First-principles data

Formula; Space group; System; Method; Remark; V/N [Å³ per atom]; observed
ZnO; R3m; -; rigid-ion Morse (force field); -; 11.6; ZnO (P63mc): volume 11.90 Å³/atom (298 K, diffraction)
monoclinic CuAuRb2Se2; C2/m; under uniaxial strain of +1% in the [001] direction; PBEsol; -; 33.7; -
Cu2O; Fm-3m; -; LDA; -; 10.4; Cu2O (Pn-3m): volume 12.96 Å³/atom (diffraction)
In2Ni3Se2 shandite; -; -; SevenNet-0 (machine-learned potential); -; 17.7; -
rhombohedral Ag4EuSb2; R-3m; -; r2SCAN; -; 22.8; volume 22.72 Å³/atom (295 K, diffraction)
hexagonal AuCoSr2P2; P-6m2; -; HSE06; doubtful; 22.5; -
orthorhombic Mo3Nb; Immm; -; PET-MAD-S 1.6 (machine-learned potential); -; 16.3; -
orthorhombic In5NP3As; Imm2; under uniaxial strain of -1% in the [100] direction; SevenNet-l3i5 (machine-learned potential); -; 24.3; -